Computed values

According to DFT (LDA), rutile HfO2 (P42/mnm) has a volume of 12.1 Å³/atom. When HfO2 (P21/c) is measured, the volume is 11.53 Å³/atom (diffraction).

At the DFT-PBEsol level, GaAl7 (#65) shows a volume of 16.4 Å³/atom.

According to DFT-PBE, CrFePt3Ni3 (#115) has a volume of 13.2 Å³/atom.

At the PBE+U level, Cs2RbNi2F9 (#194) shows a volume of 18.3 Å³/atom.

At the DFT-PBEsol level, Sn2Pb3SeTe4 (#8) shows a volume of 31.5 Å³/atom.

According to DFT-PBEsol, MgZn2O3 (#156) (-2% (0001) biaxial strain) has a volume of 11.6 Å³/atom.

At the DFT-PBEsol level, TeMoO6 (#123) (under 7.5 GPa pressure) shows a volume of 13.1 Å³/atom.

At the DFT-r2SCAN level, rock-salt HfN (Fm-3m) (+1.5% biaxial strain in the (001) plane) shows a volume of 11.8 Å³/atom. Experimentally, unstrained HfN (Fm-3m) has a volume of 11.53 Å³/atom (diffraction).